Simulation summary

When ScIn<sub>2</sub>GaN<sub>4</sub> in Cmmm, orthorhombic is calculated with GGA-PBEsol, the electron effective mass is 0.14 electron masses.

When CrAs<sub>2</sub>S<sub>4</sub> in P-1, triclinic is calculated with PBEsol+DMFT, the largest lasting moment of a d shell in the paramagnet is 3.677 μB and the largest instantaneous moment of a d shell is 3.828 μB.

When CoIr<sub>2</sub>Pd<sub>2</sub> in I4/mmm, tetragonal is calculated with DFT-LDA, the magnetic moment is 0.21 μB per atom.

When VHg in Pm-3m, cubic is calculated with MACE-MPA-0 (machine-learned potential) (remark: not the ground state), the volume is 18.3 Å³ per atom.

When Mg2PN3 in Cmc21 is calculated with HSE, the longest distance from P to its first shell of neighbours is 1.684 Å.

When In4NP2Sb in Pm is calculated with optPBE-vdW, the calculated band gap is 0.00 eV.

We ran DFT-LDA on Ti<sub>2</sub>IrAl<sub>3</sub> in Cmmm, orthorhombic (remark: doubtful: it includes the strain energy of another functional's geometry) and found that its formation energy is -0.62 eV per atom.

When ordered Si<sub>0.5</sub>Sn<sub>0.5</sub> in Cm, monoclinic (biaxially strained by -1.5% in the (001) plane) is calculated with r²SCAN, the energy relative to the unstrained cell is 5.367 meV/atom and the mean in-plane stress, positive in tension is -1.957 GPa.

When Au<sub>4</sub>Ge in P4/nbm, tetragonal is calculated with HSEsol, the volume is 17.9 Å³ per atom.

We ran PET-MAD-S 1.6 (machine-learned potential) on Rh<sub>7</sub>Al in Fm-3m, cubic and found that its longitudinal speed of sound in a polycrystal is 6.042 km/s, its transverse speed of sound in a polycrystal is 3.431 km/s and its elastic Debye temperature is 475.5 K.

We ran HSE06+D3 on C<sub>2</sub>H<sub>8</sub>CdI<sub>2</sub>N<sub>4</sub>S<sub>2</sub> in P2<sub>1</sub>/c, monoclinic and found that its volume is 16.0 Å³ per atom. Experimentally, it has a volume of 15.94 Å³/atom (293 K, diffraction).

We ran SevenNet-l3i5 (machine-learned potential) on LaTaN<sub>2</sub>O in Fmmm, orthorhombic (uniaxial strain ε = +1.5% along [100]) and found that its volume is 13.4 Å³ per atom.